crystal & symmetry & system & theory & volume per atom [Å³/atom] & experimental value \\
\hline
Fe4Co3Pt & P4/mmm & -2% biaxial strain in the (100) plane & DFT (PBE) & 12 & - \\
orthorhombic ordered Hf0.25Zr0.25Ti0.5O2 & No. 21 & -1% biaxial strain in the (100) plane & CHGNet 0.3.0 (machine-learned potential) & 13 & - \\
monoclinic ordered NiPtGe0.5Si1.5 & No. 6 & - & DFT (PBE) & 14 & - \\
trigonal ordered Sc0.5In0.25Ga0.25N & No. 156 & P3m1 order with 20% unlike pairs & DFT (PBE) & 14 & - \\
beta-BiI & - & - & rev-vdW-DF2 & 40 & volume 39.78 Å³/atom (diffraction) \\
monoclinic HfMo2O8 & No. 15 & - & SevenNet-0 (machine-learned potential) & 13 & - \\
trigonal ordered HgGaS0.5Se1.5 & No. 156 & - & PBE+D3(BJ) & 24 & - \\
TiN & - & - & DFT (PBEsol) & 9 & volume 9.51 Å³/atom (diffraction) \\
tetragonal ordered Cs0.5K0.5HF2 & No. 97 & +1.6% biaxial strain in the (001) plane & DFT (PBEsol) & 16 & - \\
In2AlAs3 & P3m1 & -2% uniaxial strain along [1-100] & PET-MAD-S 1.6 (machine-learned potential) & 26 & - \\
monoclinic Hf3NbN4 & No. 12 & -2.4% biaxial strain in the (010) plane & DFT (PBE) & 11 & - \\
CuAu-I ordered In0.5Ga0.5As & No. 115 & - & AM05 & 26 & - \\
L12 Cu3Ag & - & -2% biaxial strain in the (001) plane & TPSS & 13 & - \\
rhombohedral Sn2CGe & No. 160 & -1% biaxial strain in the (10-10) plane & DFT (PBE) & 23 & - \\
SnGe & P63/mmc & - & DFT-LDA & 23 & - \\
orthorhombic Co3NiTi2 & No. 38 & - & DFT (PBEsol) & 12 & - \\
RuNbP2 & P3m1 & at 6 GPa & DFT (PBEsol) & 16 & - \\
MoZrC2 & P3m1 & - & PET-OMAD-S (machine-learned potential) & 13 & - \\
Li3Mg3Ag2 & Amm2 & +2% biaxial strain in the (001) plane & PET-OMat-S (machine-learned potential) & 19 & - \\
tetragonal ordered InAs0.5P0.5 & No. 115 & - & DFT (PBEsol) & 27 & - \\
rhombohedral Nb4Te3 & No. 166 & - & PET-OMat-S (machine-learned potential) & 21 & - \\
ZnSnN2 & R3m & - & PET-MAD-S 1.6 (machine-learned potential) & 14 & - \\
AlB2-type YB2 & No. 191 & - & DFT-LDA & 12 & volume 11.98 Å³/atom (diffraction) \\
tetragonal VMoO5 & No. 107 & - & r2SCAN meta-GGA & 16 & VMoO5 (P4/n): volume 13.30 Å³/atom (diffraction) \\
hexagonal ordered InGa0.5Al0.5Se3 & No. 187 & - & revPBE+D3(BJ) & 24 & - \\
trigonal Co2ZrSi6 & No. 164 & -2% biaxial strain in the (11-20) plane & PET-OMAD-S (machine-learned potential) & 14 & - \\
tetragonal Fe2Co3Au3 & No. 115 & - & EAM (force field) & 13 & - \\
monoclinic Ru2IrNi & No. 10 & at 10 GPa & DFT-LDA & 12 & - \\
hexagonal Pb2Bi & No. 191 & - & PET-OMAD-S (machine-learned potential) & 30 & - \\
cubic ordered Ba0.5Sr0.5HfO3 & No. 225 & +1.5% biaxial strain in the (001) plane & DFT (PBEsol) & 14 & - \\
cubic ordered Mg0.75Zn0.25S & No. 221 & - & PET-OMAD-S+D3(BJ) (machine-learned potential) & 16 & - \\
trigonal ordered Cd0.5Zn0.5Se0.5Te0.5 & No. 156 & - & MACE-MPA-0+D3(BJ) (machine-learned potential) & 29 & - \\